First-principles data

When X1-Sm₂SiO₅ is calculated with r2SCAN (on a learned potential's structures, which DFT didn't relax again where its forces were small, with any size correction from that potential's own relaxations), the interstitial Cu migration barrier along the lowest-energy path is 0.886 eV.

We ran DFT-PBEsol on the (101̄0) face of Co₃Nb₂Ge (P6₃/mmc) (treated as non-magnetic) and found that its electron work function is 4.82 eV.

When a Co atom occupying a Zn lattice site in Zn₂GeSiN₄ (P2₁) is calculated with the study of a defect in HSE06 (in r2SCAN's lattice), the depth of the defect donor level from the conduction band edge (HSE06 hybrid functional) is 3.45 eV and the HSE06 ionization energy of the deepest defect level, measured from the nearer band edge is 0.75 eV.

We ran DFT-r2SCAN on the (105) face of Au₂Cu₃ (I4/mmm) (slab: large) (remark: relaxed again to a c axis 16% shorter than its try's) and found that its DFT-r2SCAN adsorption energy of atomic fluorine is -0.513 eV.

We ran DFT-r2SCAN on the (201) face of SnNi₂Sc₂ (P4/mbm) (treated as non-magnetic) and found that its electron work function is 3.82 eV.

We ran DFT-r2SCAN on interstitial Li in V3C2 (Cmcm) and found that its change in total cell magnetisation on addition of one lithium atom is 0.00 μ_B.

We ran r2SCAN+rVV10 on the (0001) surface of Sr2H3I (P-3m1) (remark: may be polar) and found that its surface energy is 1.21 J/m^2.

We ran DFT-r2SCAN on In₅PdY (P4/mmm) and found that its average volume per atom is 23.3 A^3/atom.

We ran DFT-r2SCAN on ordered Cd₀.₇₅Zn₀.₂₅S (P4̄3m) and found that its high-frequency dielectric constant ε∞ (r2SCAN) is 5.51.

We ran DFT-r2SCAN on the (101̄0) face of AlZr₂N (P6₃/mmc) and found that its DFT-r2SCAN adsorption energy of atomic fluorine is -2.589 eV.

When the (210) surface of TiV4W (F-43m) is calculated with DFT-r2SCAN, the surface energy is 2.82 J/m^2.

We ran DFT-HSE06 on TaTiSbO₆ (P1̄) and found that its magnetic moment per atom is 0.00 μB/atom.

When the (112̄0) face of Zn₇CaO₈ (P3m1) is calculated with DFT-r2SCAN, the surface energy is 0.93 J/m^2.

When Zr4C3O (Cmmm) is calculated with DFT-r2SCAN (remark: 99% if the elements aren't told apart), the percentage area of the main crystallographic form in the equilibrium habit is 66 %.

When ordered In₀.₇₅Ga₀.₂₅P (P4̄3m) is calculated with DFT-r2SCAN, the density ρ is 4.60 g/cm3, the energy above the convex hull of competing phases is 19 meV/atom and the cohesive energy of the solid is 3.34 eV per atom.

We ran DFT-r2SCAN on ZnBiO₃ (R3) and found that its density ρ is 8.44 g/cm3, its energy above the convex hull of competing phases is 116 meV/atom and its cohesive energy of the solid is 3.65 eV per atom.

When Zn₅CuZr (P4/mmm) is calculated with DFT-r2SCAN, the density ρ is 7.24 g/cm3, the energy above the convex hull of competing phases is 40 meV/atom, the cohesive energy of the solid is 2.62 eV per atom and the DOS at EF is 0.41 per eV per atom.

When the (011) face of Al₄Pt₄La₃ (Immm) is calculated with DFT-r2SCAN, the r2SCAN E_ads(H₂S, molecular) is -0.62 eV.

When Cu3Au-type Rh₃Hf is calculated with DFT-r2SCAN, the average volume per atom is 15.0 A^3/atom. In experiments on Rh3Hf (Pm-3m), the volume is 14.96 Å³/atom (diffraction).

When the (110) face of RuCoNb (I4mm) is calculated with DFT-r2SCAN, the electron work function is 4.46 eV.

When Nb₂₀Ge₁₄C (P3̄1m) is calculated with DFT-r2SCAN, the magnetic moment per atom is 0.00 μB/atom.

When Hf3GeN (Cmcm) is calculated with DFT-r2SCAN, the equilibrium crystal shape (ECS) elongation is 1.23, the flatness of the equilibrium crystal shape is 1.03, the percentage area of the main crystallographic form in the equilibrium habit is 52.7 %, the mean surface energy of the equilibrium morphology is 1.90 J/m^2, the formation energy of a 5-nanometer particle is -0.963 eV per atom and the sphericity of the Wulff shape is 0.91.

When InCu₁₆La₁₅O₄₈ (R3) is calculated with r2SCAN+U, the magnetic moment per atom is 0.00 μB/atom.

We ran r2SCAN+rVV10, without spin-orbit coupling, over all directions on β-silver metavanadate (Cm) and found that its electron effective mass m* is 3.84 mₑ.

We ran DFT-r2SCAN on Al₄Co₅Si (P4/mmm) and found that its enthalpy of formation is -0.52 eV per atom.

We ran DFT-r2SCAN on the (001) face of ZnAgCa (C2/m) and found that its surface energy is 0.67 J/m^2.

When PtCd₈Hg₇Te₈S₈ (P1) is calculated with r2SCAN+rVV10, the modulus of rigidity (G) is 12 GPa and the Young's modulus E is 32 GPa.

We ran DFT-r2SCAN on the S interstitial in IrSi₆₄ (R3̄m) and found that its ΔV on adding one S atom is 19.3 Å³ and its change in total cell magnetisation on addition of one sulfur atom is 0.00 μ_B.

We ran DFT-r2SCAN on Ce₃GeO₈ (I4̄2m) and found that its modulus of rigidity (G) is 52 GPa and its Young's modulus E is 141 GPa.

When BaLa2MgO5 (I4/mcm) is calculated with DFT-r2SCAN, the modulus of rigidity (G) is 62 GPa and the Young's modulus E is 157 GPa.

When V₇Ba₈O₂₂ (C2/m) is calculated with r2SCAN+U+rVV10 (remark: the magnetic order is undecided), the magnetic moment per atom is 0.19 μB/atom.

When the (111) face of AuLa₃O (Pnma) is calculated with DFT-r2SCAN, the surface energy is 0.96 J/m^2.